Computed values

In2SbCl (#31) (+1% uniaxial strain along [010]) was studied in PBEsol, where its volume per atom equals 28.9 Å^3/atom.
Within PBE+D3(BJ), BiSbSeTe2 (#8) is found to have a volume per atom of 30.0 Å^3/atom.
Hf2NbMo2C5 (#139) was studied in PBE, where its volume per atom equals 11.4 Å^3/atom.
Co3Ni3Cd2C2 (#99) was studied in LDA, where its volume per atom equals 10.6 Å^3/atom.
When MnPdSb (F-43m) is measured, the volume is 20.16 Å³/atom (diffraction). half-Heusler MnPdSb (spins alternating (001) planes) was studied in PBE, where its volume per atom equals 20.2 Å^3/atom.
Within PBEsol, SrPbHfTiO6 (#25) (-2.4% uniaxial strain along [100]) is found to have a volume per atom of 13.0 Å^3/atom.
In the lab, SnO (P4/nmm) shows a volume of 17.46 Å³/atom (diffraction). Within PBEsol, stannous oxide (SnO) (#225) is found to have a volume per atom of 16.0 Å^3/atom.
As measured, YCu2In (Fm-3m) has a volume of 17.98 Å³/atom (diffraction). Within PBEsol, L21 YCu2In is found to have a volume per atom of 17.5 Å^3/atom.
Ba2SrTi3O9 (#65) (-1.2% uniaxial strain along [010]) was studied in PBE, where its volume per atom equals 12.6 Å^3/atom.
Ga8SeS7 (P3m1) (at 0.5 GPa) was studied in PBE+D3(BJ), where its volume per atom equals 21.8 Å^3/atom.
Se2S (C2) was studied in LDA, where its volume per atom equals 21.9 Å^3/atom.
Experimentally, unstrained C (Fd-3m) has a volume of 5.67 Å³/atom (diffraction). Within CHGNet 0.3.0 (machine-learned potential), carbon (C) (#227) (-1% biaxial strain in the (001) plane) is found to have a volume per atom of 5.6 Å^3/atom.
Mn2CoO3 (Immm) (-1.6% biaxial strain in the (001) plane) was studied in PBEsol, where its volume per atom equals 9.6 Å^3/atom.
ordered Mg0.5Cd0.25Zn0.25O (#123) (+1% biaxial strain in the (110) plane) was studied in PBEsol, where its volume per atom equals 10.8 Å^3/atom.
Within PBE, CuPt-ordered In0.5Ga0.5Sb (#160) (-2.4% biaxial strain in the (0001) plane) is found to have a volume per atom of 32.1 Å^3/atom.
Within SevenNet-0 (machine-learned potential), ordered Hf0.5Ti0.5NbO4 (#6) is found to have a volume per atom of 12.0 Å^3/atom.